DFT results

## InBi [F-43m], (110) surface, 9.5 Å film
MACE-MPA-0 (machine-learned potential) results
surface energy per unit area: 0.3 J/m2

## BiP2SnSr2 [P4mm], (110) face, d_slab = 9.4 Å
PBE results
surface energy per unit area: 0.4 J/m2

## AlN [Fm-3m], (110) face, d_slab = 21.5 Å
LAK results
calculated Eg: 1.7 eV
lab value: bulk AlN (P63mc): band gap = 6.0 eV (direct)

## AlGa2P2Sb [I-4m2], (100) face, d_slab = 6.1 Å
r2SCAN+D3(BJ) results
E_vac − E_VBM: 4.9 eV

## rock-salt ScN [Fm-3m], (001) surface, 8.9 Å film
PW91 results
electron affinity (EA): 3.5 eV

## Ge2Si3Sn [P3m1]
revTPSS results
remark: doubtful: the gap is so narrow that the bands may be inverted
harmonic average of the effective mass of holes over crystal directions: 0.137 m0

## Tl6Al5GaS3Se9 [P31m]
PBE+D3(BJ) results
average volume per atom: 27 A^3/atom

## GeSiW [C2/m], neutral Si-site vacancy, 36-atom supercell, elemental reference states
PBEsol results
E_f: 2.5 eV

## CuAu-type NiPt
r2SCAN results
density of electronic states g(E) within roughly 0.2 eV on either side of the Fermi level: 1.034 states/eV per atom
Fermi velocity averaged over the Fermi surface: 3.978 10⁵ m/s
spin polarization around the Fermi energy: -64.09 %
highest spin magnetic moment among all atomic sites: 0.987 Bohr magnetons
lab value: Ni0.5Pt0.5 (alloy, Fm-3m): ordered moment = 0.28 μB (for Ni, magnetic diffuse neutron scattering)

## Mo3S6Se2W [Cm], Bi replacing Mo (site 3 of 3), substituted fraction x = 1/6
PET-OMAD-S+D3(BJ) (machine-learned potential) results
ΔE_sub: 6.0 eV

## GeSSe [P3m1], 2D sheet, 4 layers thick
HSEsol results
remark: doubtful: the step to a band edge, which was taken from another method's bands, may not hold here
calculated smallest direct gap: 0.809 eV

## hexagonal tungsten bronze-type AlF3, neutral F-site vacancy (site 1 of 4), supercell size: 24 atoms
HSE06@PBE results
calculated widest band gap in the vicinity of the Fermi level: 6.201 eV
calculated E_LUMO − E_HOMO: 2.209 eV
net spin magnetic moment per cell: 1 Bohr magnetons
highest spin magnetic moment among all atomic sites: 0.097 Bohr magnetons
lab value: undoped AlF3 (R-3c): band gap = 11.0 eV (approximate value)

## AsCa2 [I4/mmm], (100) face, d_slab = 9.2 Å
PBE results
surface energy per unit area: 0.5 J/m2

## NiAs-type VP [P63/mmc], (10-10) surface, 10.7 Å film
PBE results
density of electronic states g(E) within roughly 0.2 eV on either side of the Fermi level: 0.870 states/eV per atom

## Mo3W [R-3m], (0001) face, d_slab = 4.6 Å
PBE results
density of electronic states g(E) within roughly 0.2 eV on either side of the Fermi level: 0.712 states/eV per atom

## ZrTiCoSi2 [I-4m2], Ta substituting for Ti, 11.1% Ta
PBEsol results
lattice parameter along the a axis: 3.759 Å
c: 10.63 Å
average bond length at the dopant site (8 nearest neighbors): 2.561 Å
relative change in volume per atom: 0.447 %